Calculated properties

Within r2SCAN meta-GGA, In<sub>2</sub>O (Pn-3m, #224) is found to have a volume of 21.3 A^3/atom. Within r2SCAN meta-GGA, FeGa (Pm-3m, #221) (remark: doubtful) is found to have an enthalpy of formation of 0.09 eV per atom. InAlN<sub>2</sub> (P3m1, #156) (+1.5% biaxial strain in the (0001) plane, other dimensions held) was studied in revPBE, where its harmonic average of the effective mass of holes over crystal directions equals 0.381 m0. Within HSEsol, Sn2STe (P4/mmm) is found to have a computed E<sub>gap</sub> of 0.00 eV. Within GLLB-SC, WMoS<sub>4</sub> (P-6m2, #187) is found to have a computed E<sub>g</sub> (direct) of 1.849 eV. In the lab, Mo0.5W0.5S2 (alloy, 2H, P63/mmc) shows a smallest direct gap of 1.94 eV (80 K, reflectance spectroscopy). Within HSE06@PBE, Ba<sub>2</sub>ZrSnO<sub>6</sub> (P4/mmm, #123) is found to have a computed E<sub>gap</sub> of 3.55 eV. In the lab, BaZr0.5Sn0.5O3 (alloy, Pm-3m) shows a band gap of 4.2 eV (UV-vis diffuse reflectance at room temperature). MgZnO<sub>2</sub> (C2/m, #12) was studied in DFT (PBE), where its computed E<sub>gap</sub> equals 2.05 eV. As measured, MgZnO2 (alloy, P63mc) has a band gap of 4.5 eV (film). Within DFT (PBEsol), HfTi<sub>2</sub>VO<sub>8</sub> (Pm, #6) (+2.4% uniaxial strain along [100], other dimensions held) is found to have a largest single-site spin moment (m<sub>max</sub>) of 0.737 μ_B, an energy difference ΔE with respect to the unstrained lattice of 4.853 meV per atom and a uniaxial stress σ (positive in tension) of 5.904 GPa.